Calculations on a nanosheet of ordered In₀.₅Ga₀.₅Se with PBEsol+D3 (remark: doubtful) yield an electron affinity of 3.56 eV.
With TPSS, we obtain for a sheet of HfS2 an electron affinity of 5.14 eV.
With HSEsol, we obtain for a sheet of 3R-MoSSe [R3m] (2 layers) (remark: doubtful) an electron affinity of 4.80 eV.
Calculations on the (100) surface of Ge2Si [Imma] (4.0 Å film, hydrogen-capped) with r²SCAN yield an electron affinity of 2.71 eV.
With r2SCAN+D3(BJ), we obtain for a nanosheet of ordered PtS₀.₅Se₁.₅ [Cm] (2 layers) (remark: doubtful) an electron affinity of 4.95 eV.
Calculations on a nanosheet of CdCl₂ (cadmium chloride) [R-3m] (2 layers) with PBEsol+D3 yield an electron affinity of 3.99 eV.
Calculations on the (010) face of ordered Ga₀.₂Al₀.₈Sb [Imm2] (10.9 Å film) with GGA-PBEsol yield an electron affinity of 4.34 eV.
With PBE+D3(BJ), we obtain for a thin film exposing the (0001) face of Si₃N₄ (silicon nitride) (about 7 Å thick, with Sb for the outermost N) an electron affinity of 3.73 eV.
Calculations on the (010) face of SrCl₂ (strontium chloride) [Pnnm] (6.6 Å film) with GGA-PBEsol yield an electron affinity of 2.39 eV.
With r²SCAN, we obtain for the (110) face of SnPbS₂ [P4/mmm] (8.7 Å film) an electron affinity of 3.44 eV.
Calculations on the (100) face of Cs₂CuNbSe₄ [Fddd] (5.7 Å film) with HSE yield an electron affinity of 3.14 eV.
With GGA-PBE, we obtain for the (010) surface of YPb2TaO6 [Amm2] (6.2 Å film) an electron affinity of 2.18 eV.
With HSE06@PBE, we obtain for the (010) face of Li₂ZnGeO₄ (lithium zinc germanate) [C2/m] (4.4 Å film) an electron affinity of 3.45 eV.
With HSE06@PBE, we obtain for the (110) face of B2 potassium chloride (13.6 Å film) an electron affinity of 1.12 eV. In the lab, KCl (Fm-3m) shows an electron affinity of 0.38 eV (single crystal, additively coloured crystal with K colloids, 300-450 C, assuming metal work function 2.2 eV, electronic conductivity temperature dependence).
Calculations on the (010) face of In₂GaSb₂As [Imm2] (13.3 Å film) with HSEsol yield an electron affinity of 4.24 eV.
Calculations on the (110) face of chalcopyrite magnesium silicon arsenide [I-42d] (4.2 Å film) with PBEsol+D3(BJ) yield an electron affinity of 4.26 eV.
Calculations on a thin film exposing the (111) face of Ag₂O (silver oxide) (about 8 Å thick, with Se for the outermost O) with DFT-LDA yield an electron affinity of 4.50 eV.
Calculations on the (0001) surface of α-quartz SiO2 [P3221] (7.3 Å film) with GGA-PBEsol yield an electron affinity of 5.10 eV. Experimentally, SiO2 (phase not stated) has an electron affinity of 0.9 eV.
With HSE06@PBE, we obtain for the (100) face of Ga₂AlP₃ [Imm2] (3.9 Å film) an electron affinity of 3.43 eV.
With rVV10, we obtain for a nanosheet of MnSb₂F₁₂ [P-1] (2 layers) an electron affinity of 6.79 eV.
With optB86b-vdW, we obtain for the (10-10) face of AlN (aluminum nitride) (13.6 Å film) an electron affinity of 3.10 eV. In the lab, AlN (P63mc) shows an electron affinity of 1.9 eV.
With GGA-PBE, we obtain for the (10-10) face of WZ indium phosphide (14.4 Å film) an electron affinity of 4.46 eV. Experiment gives InP (zincblende, F-43m) an electron affinity of 4.38 eV.
Calculations on the (010) surface of InGaAlAs3 [Imm2] (8.2 Å film) with GGA-PBE yield an electron affinity of 3.86 eV.
With RPBE, we obtain for the (110) face of rocksalt scandium nitride [Fm-3m] (6.4 Å film) an electron affinity of 2.31 eV.
Calculations on the (11-20) face of BAlP₂ [R3m] (3.5 Å film) with PBE+D3 yield an electron affinity of 4.08 eV.
With GGA-PBEsol, we obtain for a nanosheet of MnGeCl₆ [R3] (2 layers) an electron affinity of 5.47 eV.
With r²SCAN, we obtain for the (010) surface of TlVO3 [Pbcm] (21.9 Å film) an electron affinity of 4.20 eV.
Calculations on the (0001) face of alpha-quartz germanium dioxide (9.6 Å film) with HSE06@PBE yield an electron affinity of 4.36 eV.
With PBE+D3(BJ), we obtain for the (110) face of zincblende Sn₀.₅Ge₀.₅ (6.5 Å film, hydrogen-capped) an electron affinity of 3.70 eV.
With GGA-PBE, we obtain for the (110) face of CdBiS₂Br [C2/m] (7.8 Å film) an electron affinity of 4.21 eV.
With r²SCAN, we obtain for the (11-20) face of ordered Cd₀.₅Mg₀.₅Te [P3m1] (4.6 Å film) an electron affinity of 3.09 eV.
With GGA-PBE, we obtain for the (110) face of α-copper indium diselenide (8.3 Å film) an electron affinity of 4.41 eV. Experimentally, CuInSe2 (chalcopyrite, I-42d) has an electron affinity of 4.58 eV (300 K).